rev-vdW-DF2 gives a neutral S vacancy (next to 1 Li) in Na6LiAgS4 [P-1] (24-atom cell, from the pure elements) (remark: doubtful: it includes the strain energy of another functional's geometry) an E_f of 4.2 eV.

PBE gives a (100) slab of Ru2CuAl intermetallic [Pmn21] (4.3 Å film) a workfunction of 4.8 eV.

r2SCAN+rVV10 gives a two-dimensional crystal of WMoSe4 (tungsten molybdenum selenide) [Pmmn] (3 layers) an electron affinity χ of 4.0 eV.

LDA predicts that PbS (lead sulfide) [P63mc] has a computed largest energy gap near the Fermi level of 0.224 eV and a computed energy of the lowest unoccupied state relative to the highest occupied state of 0.224 eV. Measurements on PbS (phase not stated) find a band gap of 0.41 eV (bulk value).

PBE gives CaAl2Si2 [P-3m1] a density of electronic states g(E) within roughly 0.2 eV on either side of the Fermi level of 0.133 states/eV per atom.

PBE gives O substituting for C (next to 3 Nb and 3 Zr) in Nb2ZrC3 [P-3m1] (8.33% O) a density of electronic states g(E) within roughly 0.4 eV on either side of the Fermi level of 0.293 states/eV per atom.

r²SCAN predicts that substitutional N on the C site (N_C) in TiNbC2 (titanium niobium carbide) [R-3m] (1 in 14) has an a of 3.116 Å, a c-axis length of 15.25 Å, an average distance from the dopant site to its 6 nearest neighbors of 2.217 Å and a per-atom volume change ΔV/V0 of -0.368 %.

PBE predicts that Li3Ga2AlO6 [C2/m] (remark: doubtful: it includes the strain energy of another functional's geometry) has a heat of formation of -2.2 eV atom⁻¹.

PBE predicts that a (100) slab of NaTaO3 (sodium tantalum oxide) [Cmcm] (14.4 Å film) has a surface energy γ of 0.3 J/m².

PBE gives a neutral Sc self-interstitial (Sc_i) in InScO3 (indium scandium oxide) [P63/mmc] (30-atom cell) a computed largest energy gap near the Fermi level of 1.070 eV and a computed energy of the lowest unoccupied state relative to the highest occupied state of 0.000 eV.

PBEsol gives Ni substituting for Co in RuCo2AgAl4 [R-3m] (1 in 8) a density of electronic states g(E) within roughly 0.4 eV on either side of the Fermi level of 0.508 states/eV per atom, a spin polarization P close to the Fermi level of -7.72 %, a net spin magnetic moment per cell of 2.798 μB and a max. atomic spin moment ms of 0.436 μB.

r2SCAN+D3(BJ) gives HfNbTe4 [P2/m] an a of 6.602 Å, a unit cell dimension b of 3.806 Å, a c-axis length of 6.761 Å, a D_calc of 7.643 g/cm3, an average nearest-neighbor distance of 2.824 Å and a mean nearest-neighbour (NN) distance of niobium for a coordination number of 6 of 2.818 Å.

EAM (force field) gives FePt2Ni4 [R-3m] a volume of 12 Å3/atom.

r²SCAN predicts that a (11-20) slab of CoFe intermetallic [P-6m2] (6.1 Å film) (remark: doubtful) has a density of electronic states g(E) within roughly 0.2 eV on either side of the Fermi level of 2.270 states/eV per atom.

PBE+D3 predicts that Sb2STe2 [P1] has a computed largest energy gap near the Fermi level of 0.215 eV and a computed energy of the lowest unoccupied state relative to the highest occupied state of 0.215 eV.

vdW-DF-C09 predicts that chalcopyrite CuAlSe2 [I-42d] has a volume of 22 Å3/atom. Experiment gives CuAlSe2 (I-42d) a volume of 21.54 Å³/atom (diffraction).

MACE-MPA-0+D3(BJ) (machine-learned potential) gives InGa3SeS3 [P3m1] a volume of 24 Å3/atom.

PBEsol predicts that a (001) slab of PdSn intermetallic [Pnma] (12.6 Å film) has a workfunction of 4.2 eV.

r²SCAN gives a neutral O vacancy (next to 2 Pd) in Ba2PdO3 [Immm] (30-atom cell, from the pure elements) (remark: doubtful: it includes the strain energy of another functional's geometry) an E_f of 3.3 eV.

PET-OMat-S+D3(BJ) (machine-learned potential) predicts that substitutional S on the Cl site (S_Cl) in Ti2N2ClBr [R3m] (1 in 4) has a substitution energy E_sub of 1.7 eV.

LDA predicts that a two-dimensional crystal of Cr2I3Br3 (remark: doubtful) has an effective mass of electrons of 1.97 m_0.

PBEsol predicts that a (11-20) slab of Al2NP [R3m] (3.4 Å film) has an electron affinity χ of 3.3 eV.

PET-MAD-S 1.6 (machine-learned potential) predicts that Sn2SSe [R-3m] has a heat of formation of -0.4 eV atom⁻¹.

AM05 gives substitutional Fe on the Mn site (Fe_Mn) in KLiMnO2 (potassium lithium manganese oxide) [C2/m] (1 in 6) (remark: doubtful: it includes the strain energy of another functional's geometry) a substitution energy E_sub of 0.8 eV.

PBE gives substitutional As on the Te site (As_Te) (next to 4 Cd) in MgCd2Te3 (magnesium cadmium telluride) [P3m1] (1 in 12) (remark: doubtful) a net spin magnetic moment per cell of 0.422 μB and a max. atomic spin moment ms of 0.068 μB.

PBEsol predicts that Mg3ZnSi4N8 [P1] has a volume of 11 Å3/atom.

PBE gives a (11-20) slab of CdAs2O6 [P-31m] (7.3 Å film) an electron affinity χ of 5.8 eV.

LDA gives a two-dimensional crystal of Sn2S3Se [Cm] (2 layers) (remark: doubtful) an ionization potential of 6.7 eV.

PBE gives substitutional Sb on the Si site (Sb_Si) (site 6 of 9) in Ge5Si9 [R3m] (11.1% Sb) a computed energy of the lowest unoccupied state relative to the highest occupied state of 0.000 eV.

PBEsol predicts that the neutral Co vacancy (V_Co) in NbCo2 intermetallic [Fd-3m] (24-atom cell) has a density of electronic states g(E) within roughly 0.4 eV on either side of the Fermi level of 1.525 states/eV per atom.

PBE0@PBE gives a neutral Si-on-N antisite in willemite-II Si3N4 [I-43d] (28-atom cell) a computed largest energy gap near the Fermi level of 2.030 eV, a computed energy of the lowest unoccupied state relative to the highest occupied state of 1.920 eV, a net spin magnetic moment per cell of 1 μB and a max. atomic spin moment ms of 0.233 μB. In the lab, undoped Si3N4 (amorphous) shows a band gap of 5.0 eV (298 K).

SevenNet-0 (machine-learned potential) predicts that Si3Ge2Sn [P3m1] has a B0 of 62 GPa.